DFT results

Hf2Zr3NbN6 [P3m1], V substituting for Nb, 1 in 4 / r2SCAN (remark: doubtful: it includes the strain energy of another functional's geometry) / substitution energy: 1.01 eV
A15 Nb3Si, neutral Nb vacancy defect, 32-atom simulation cell / PBEsol (remark: doubtful) / density of states within about 0.4 eV of the Fermi level: 0.930 states/eV per atom
Zn2Cd2Te3Se [R3m] / Stillinger-Weber (force field) / volume: 29.4 Å³/atom
AgAuNb2Sc2 [Cm] / PBE (remark: without LO-TO splitting) / top optical phonon: 267 cm-1
rock-salt ZrN [Fm-3m], (110) surface, 16.3 Å film / PBE / density of states within about 0.2 eV of the Fermi level: 0.411 states/eV per atom
ZrSiO4 (zirconium silicate) [I-4m2], (100) slab, 5.6 Å thick film / r2SCAN (remark: doubtful: it includes the strain energy of another functional's geometry) / surface energy: 0.76 J/m2
MoWS3Se [Pm], substitutional Br impurity at the Se site (next to 2 Mo and 1 W), sublattice concentration 1/4 / PBE+D3(BJ) / substitution energy: 1.06 eV
Sc2BiO4Cl [P4/mmm], P substituting for O, 6.25% P / PBEsol / net spin moment of the cell: 1 μB / largest spin moment on one atom: 0.263 μB
VMoN2 [P-6m2], Sb substituting for Mo, 1 in 8 / PBEsol / lattice constant a: 2.797 Å / lattice constant c: 11.05 Å / mean distance from the doped site to its 6 nearest neighbours: 2.339 Å / change in volume per atom: 2.648 %
CdMg4O5 [R-3m], neutral O vacancy defect (site 1 of 3), 40-atom simulation cell / PBE (remark: doubtful) / net spin moment of the cell: 0.115 μB / largest spin moment on one atom: 0.005 μB
T′-lanthanum cuprate(100) surface, 7.9 Å thick film / PBEsol / work function: 4.62 eV
Sn2Hf2S7Te [Cm] / r2SCAN / calculated widest gap near the Fermi level: 0.227 eV / calculated gap between filled and empty levels: 0.227 eV
chalcopyrite magnesium silicon phosphide [I-42d] / PET-OMat-S (machine-learned potential) / volume: 21.2 Å³/atom; vs measured: volume = 20.65 Å³/atom (diffraction)
TiZrHfN3 [P3m1], substitutional C impurity at the N site (next to 3 Hf and 3 Ti), sublattice concentration 1/12 / PBEsol / substitution energy: 1.69 eV
Sn2Ge2SeS7, sheet / HSE03 / calculated band gap: 1.44 eV
Ni8Pt2PdMnFe4 [Fmm2] / PET-OMat-S (machine-learned potential) / shear modulus (Hill average): 79.79 GPa / Young's modulus (Hill average): 202.9 GPa / highest zone-centre vibration of the computed cell: 270.5 cm⁻¹ / energy of mixing from Fe2PdPtNi4 and Fe2MnPtNi4 in the Pmm2 structure: 1.219 meV/atom / Poisson's ratio (Hill average): 0.272 / longitudinal speed of sound in a polycrystal: 4.904 km/s